DFT results

hybrid DFT (HSE06) run on tetragonal TaV [P4/mmm, no. 123], SL with (m, n) = (3, 3) finished: calculated band gap = 0.00 eV
HSEsol run on cubic FeGaGe [F-43m, no. 216] finished: calculated band gap = 0.00 eV
optB86b-vdW run on tetragonal CrMnV4 [P4/mmm, no. 123] finished: calculated band gap = 0.00 eV
DD-PBE0 run on monoclinic AgCu2FrSe2 [C2/m, no. 12], +2% biaxial strain parallel to (010), zero out-of-plane strain finished: calculated band gap = 3.10 eV
SOGGA run on ε-tantalum nitride [P-62m, no. 189] finished: calculated band gap = 0.00 eV; vs experimental value: band gap = 0 eV (ε, hexagonal, a metal, no gap)
evGW@r2SCAN run on AgGaTe2 [I-42d], -0.75% uniaxial strain along [110] finished: calculated band gap = 1.32 eV; vs experimental value: unstrained AgGaTe2 (chalcopyrite, I-42d): band gap = 1.32 eV (300 K)
DD-PBE0 run on hexagonal boron tribromide [P6_3/m, no. 176], at 3 GPa finished: calculated band gap = 5.69 eV
evGW@r2SCAN run on SrPtO3 [Imma] finished: calculated band gap = 1.33 eV
PBEsol+DMFT run on orthorhombic NbNi2Si2 [Fmmm, no. 69] finished: calculated band gap = 0.00 eV
hybrid DFT (HSE06) run on monoclinic C2GeSi3 [Cm, no. 8] finished: calculated band gap = 0.00 eV
BEEF-vdW run on monoclinic KS2Sb [C2/c, no. 15] finished: calculated band gap = 1.75 eV; vs experimental value: band gap = 1.67 eV (polycrystal, 300 K, database entry flagged as not calculated)
r2SCAN0 run on Ba2ScAuO4 [P4/mmm], on the lattice of Ba2ScAgO4 finished: calculated band gap = 4.00 eV
DFT-LDA run on hexagonal Fe3GaSi2 [P6/mmm, no. 191] finished: calculated band gap = 0.00 eV
hybrid DFT (HSE06) run on tetragonal Ba5In [P4/mmm, no. 123], +2.4% biaxial strain parallel to (100), zero out-of-plane strain finished: calculated band gap = 0.00 eV
hybrid DFT (HSE06) run on orthorhombic MoN3Y [Ama2, no. 40], -0.75% (010) biaxial strain finished: calculated band gap = 1.98 eV
MVS run on Cr3B4 [Immm] finished: calculated band gap = 0.00 eV; vs experimental value: band gap = 0 eV (metallic, no gap)
DFT (r2SCAN) run on orthorhombic BaCaTe3Zn [Cmcm, no. 63] finished: calculated band gap = 1.74 eV
DD-r2SCANH run on wurtzite BeTe [P63mc] finished: calculated band gap = 3.22 eV; vs experimental value: BeTe (F-43m): band gap = 2.8 eV
hybrid DFT (HSE06) run on tetragonal Ga2GeLi [P4/mmm, no. 123] finished: calculated band gap = 0.00 eV
DFT (r2SCAN) run on orthorhombic AuIrPtTi [Pmmm, no. 47], cell parameters taken from TiIrPtNi finished: calculated band gap = 0.00 eV
hybrid DFT (HSE06) run on cubic Ag2MgSc [Fm-3m, no. 225] finished: calculated band gap = 0.00 eV
DFT (r2SCAN) run on monoclinic La3PSe2 [C2/m, no. 12] finished: calculated band gap = 0.00 eV
LAK run on CrB-type vanadium monoboride [Cmcm, no. 63], ε_[010] = -1.6%, uniaxial finished: calculated band gap = 0.00 eV; vs experimental value: unstrained VB (Cmcm): band gap = 0 eV (metallic, no gap)
DFT (PBEsol) run on SrBaO2 [I41/amd] finished: calculated band gap = 2.25 eV
hybrid DFT (HSE06) run on monoclinic LiMg3O4Tl [Cm, no. 8] finished: calculated band gap = 3.87 eV
HISS run on tetragonal AuNiPt8 [P4/m, no. 83] finished: calculated band gap = 0.00 eV
hybrid DFT (HSE06) run on monoclinic AlB2GaInN5 [Cm, no. 8] finished: calculated band gap = 3.19 eV
rev-vdW-DF2 run on orthorhombic GeSSe [Pmn2_1, no. 31] finished: calculated band gap = 0.00 eV
r2SCANh run on rhombohedral Li2MgN2Zn [R3m, no. 160] finished: calculated band gap = 2.63 eV
mBEEF run on orthorhombic silver aluminate [Pna2_1, no. 33], ε_[001] = +3%, uniaxial finished: calculated band gap = 1.42 eV; vs experimental value: unstrained AgAlO2 (orthorhombic β, Pna21): band gap = 2.95 eV
hybrid DFT (HSE06) run on rhombohedral Cl2HK [R-3m, no. 166] finished: calculated band gap = 6.61 eV
hybrid DFT (HSE06) run on InGaTe2 [P3m1] finished: calculated band gap = 0.95 eV